With mBEEF, we obtain for the (100) surface of Ag2AlBSe4 in I-4 (8.6 Å film) (remark: doubtful: it includes the strain energy of another functional's geometry) a surface energy of 0.58 J/m2.
With DFT-PBEsol, we obtain for a Ge<sub>P</sub> center (site 1 of 2) in ordered AlP<sub>0.4</sub>As<sub>0.4</sub>Sb<sub>0.2</sub> in Cm, no. 8 (1 out of 10) a calculated widest gap near the Fermi level of 0.697 eV and a calculated gap between filled and empty levels of 0.000 eV.
Calculations on PtNi<sub>3</sub>Al<sub>4</sub> (100) in I4/mmm, no. 139 (film thickness 8.2 Å) with DFT-PBEsol yield a surface energy of 1.63 J/m2.
With vdW-DF-C09, we obtain for KOsF<sub>6</sub> in R-3, no. 148 a net magnetic moment of 0.38 μB/atom.
With DFT-r2SCAN, we obtain for Sc<sub>2</sub>TiMnSi<sub>2</sub> (001) in P-4m2, no. 115 (film thickness 7.0 Å) (remark: doubtful) a density of states within about 0.2 eV of the Fermi level of 0.563 states/eV per atom, a spin polarisation near the Fermi level of -2.10 % and a largest spin moment on one atom of 3.029 μB.
Calculations on SnO in Pmn2<sub>1</sub>, no. 31 with r²SCAN+rVV10 yield a shear modulus (Hill average) of 15.53 GPa, a Young's modulus (Hill average) of 37.58 GPa and a Poisson's ratio (Hill average) of 0.210.
With DFT-HSE06, we obtain for Ni<sub>5</sub>S<sub>8</sub> in C2/m, no. 12 a calculated band gap of 0.00 eV.
With DFT-r2SCAN, we obtain for a neutral v<sub>Pd</sub> center in La<sub>3</sub>PdGe<sub>3</sub> in Imm2, no. 44 (35-atom host supercell, chemical potentials taken from the elemental phases) a formation energy of 1.73 eV.
Calculations on Ta3NbS8 in R-3m with mBEEF (remark: doubtful: it includes the strain energy of another functional's geometry) yield an energy of mixing from TaS2 and NbS2 in the R-3m structure of -2.319 meV/atom.
Calculations on a Zn<sub>In</sub> center in Pd<sub>2</sub>InO<sub>4</sub> in C2/c, no. 15 (1 out of 4) with DFT-HSE06 yield a density of states within about 0.4 eV of the Fermi level of 0.209 states/eV per atom.
Calculations on Y<sub>2</sub>Sc<sub>2</sub>Cu<sub>4</sub>O<sub>4</sub>Te<sub>3</sub>Se in I4mm, no. 107 with SevenNet-0 (machine-learned potential) yield a volume of 17.6 Å³/atom.
Calculations on ScCuS<sub>2</sub> in P3m1, no. 156 with RS-DDH yield a calculated band gap of 1.81 eV. When it is measured, the band gap is 2.05 eV (powder, diffuse reflection spectroscopy).
Calculations on YIrBi in P-62m, no. 189 with vdW-DF-cx yield a density of states within about 0.2 eV of the Fermi level of 0.555 states/eV per atom.
With BLYP, we obtain for a Nb<sub>Ge</sub> center (6-fold site) in titanite-type CaGe<sub>2</sub>O<sub>5</sub> in C2/c, no. 15 (1 out of 8) (remark: doubtful: it includes the strain energy of another functional's geometry) a substitution energy of -2.91 eV.
Calculations on Mn<sub>2</sub>Al<sub>3</sub>Si<sub>2</sub> in Cm, no. 8 with SevenNet-0 (machine-learned potential) yield a lowest optical phonon at the zone centre (negative if imaginary) of 110.6 cm⁻¹.
With DFT (LDA), we obtain for IrCo2Al4 in Cmmm a formation energy of -0.68 eV/atom.